Simulation summary

Nb4Au [C2/m], (001) surface, 16.2 Å film / LDA (remark: doubtful: it includes the strain energy of another functional's geometry) / surface energy γ 2.7 J m-2
Mg5CdS6 [C2/m], (010) surface, 16.6 Å film / GGA-PBEsol / ionization potential 4.9 eV
double perovskite InO₆SbSr₂, neutral In on the Sb site (In_Sb), 40-atom cell / HSE / calculated largest gap near E_F 2.835 eV / calculated occupied-unoccupied gap 0.399 eV / net magnetic moment of the simulation cell (spin only) 2 μB / largest local magnetic moment (spin contribution) 0.260 μB; vs measured: InO6SbSr2 (P21/c): optical gap = 4.0 eV (roughly, leaving aside a weak absorption at lower energies, at room temperature, by diffuse reflectance, on a powder)
β-Bi₂Rh, (110) facet, 9.7 Å film / GGA-PBEsol / WF 4.1 eV